[CAM-B3LYP] trigonal SrTlO6I [P312, no. 149]: calculated minimum direct energy gap = 6.280 eV
[HSE06 hybrid DFT] trigonal ordered Nb0.5Ta0.5Mo2 [P3m1, no. 156]: V/N = 16.1 Å3/atom
[optB88-vdW] tetragonal barium silver silicide BaAg2Si2 [I4/mmm, no. 139], biaxial ε_∥ = +1%, (110) plane: V/N = 22.3 Å3/atom
[PET-OMAD-S (machine-learned potential)] tetragonal hafnium zirconium ruthenium arsenide HfZrRu2As2 [P-4m2, no. 115]: V/N = 18.3 Å3/atom
[HISS] monoclinic indium gallium yttrium antimonide InGaY4Sb6 [Cm, no. 8]: calculated E_gap = 0.00 eV
[r2SCAN meta-GGA] Cs2PdSe2 [Immm]: harmonic average of the effective mass of holes over crystal directions = 1.206 m_0
[mBEEF] trigonal Pb5Si2C [P3m1, no. 156] (remark: doubtful): density of states within about 0.2 eV of the Fermi energy = 0.328 states/eV per atom
[r2SCAN meta-GGA] NbWCN [I41md]: volumetric mass density = 11.67 g/cm^3, average nearest-neighbour interatomic distance = 2.110 Å, unit-cell parameter a = 4.372 Å, unit cell dimension c = 9.014 Å, Nb-site bond length averaged over the 6 nearest neighbours = 2.199 Å
[MS1] Zn3CdSSe3 [R3m] (remark: doubtful: it includes the strain energy of another functional's geometry): E_f = -0.36 eV/atom
[HSE06 hybrid DFT] CsAuS [Cmcm]: calculated E_gap = 2.66 eV
[HSE06+BSE] tetragonal lanthanum vanadium oxide LaVO4 [I4_1/a, no. 88], initialized in the I41/a phase (remark: doubtful): lowest direct exciton binding energy = 1.244 eV, energy of the lowest optically active exciton = 3.827 eV, n(589 nm) with excitonic effects = 2.260
[MACE-MPA-0+D3(BJ) (machine-learned potential)] trigonal AlAsSiS [P3m1, no. 156] (remark: without LO-TO splitting): highest Γ-point phonon frequency = 491 1/cm
[PET-OMat-S (machine-learned potential)] monoclinic Ba2Ga4Te3Se5 [Pm, no. 6]: V/N = 32.9 Å3/atom
[r2SCAN meta-GGA] trigonal magnesium zinc oxide MgZn5O6 [P-3m1, no. 164], +0.5% uniaxial strain parallel to [0001]: mean ε_trans = -0.133 %
[DFT (PBEsol)] trigonal barium strontium tantalum oxide Ba3SrTa2O9 [P-3m1, no. 164], biaxial ε_∥ = +2%, (0001) plane: V/N = 15.5 Å3/atom [lab value: unstrained Ba3SrTa2O9 (P63/mmc): volume 16.34 Å³/atom (diffraction)]
[DFT (PBEsol)] trigonal zirconium oxide Zr2O [P-3m1, no. 164] (remark: without LO-TO splitting): highest Γ-point phonon frequency = 408 1/cm
[DFT (PBEsol)] rock-salt PbS, (111)-plane biaxial strain: +2%, cell clamped out of plane (remark: without LO-TO splitting): highest Γ-point phonon frequency = 47 1/cm [lab value: unstrained PbS (Fm-3m): highest zone-centre phonon 65.04 cm⁻¹ (300 K, zone-centre TO phonon)]
[HISS] tetragonal niobium vanadium carbide Nb2VC3 [P4/mmm, no. 123]: density of states within about 0.4 eV of the Fermi energy = 0.349 states/eV per atom
[r2SCAN meta-GGA] tetragonal Ir-In compound IrIn6 [P4/mmm, no. 123], biaxial ε_∥ = -1.5%, (110) plane: min. optical phonon freq. at Γ (imag. as negative) = 20.35 1/cm
[DFT-LDA] cubic scandium titanium nitride ScTi3N4 [Pm-3m, no. 221]: density of states within about 0.2 eV of the Fermi energy = 0.394 states/eV per atom
[MS1] Ruddlesden-Popper Ba2SnO4 [I4/mmm], +3% uniaxial strain along [100]: E_strained − E_unstrained = 6.146 meV atom⁻¹, uniaxial tensile stress (negative in compression) = 4.259 GPa
[PET-OMat-S (machine-learned potential)] Li2SrSnTe2Se2 [Fmm2]: E_f = -1.00 eV/atom
[PET-OMat-S (machine-learned potential)] orthorhombic lanthanum gold selenide LaAuSe2 [Pnnm, no. 58]: Hill shear modulus = 12.82 GPa, Young's modulus (Voigt–Reuss–Hill average) = 34.72 GPa, ν_VRH = 0.355, polycrystalline P-wave velocity = 2.844 km s⁻¹, transverse acoustic velocity v_T in polycrystalline form = 1.349 km s⁻¹, θ_D from elastic constants = 146.9 K
[DFT (PBEsol)] trigonal lanthanum titanium tantalum oxide LaTiTaO6 [P-31c, no. 163], biaxial ε_∥ = +1%, (0001) plane: V/N = 13.4 Å3/atom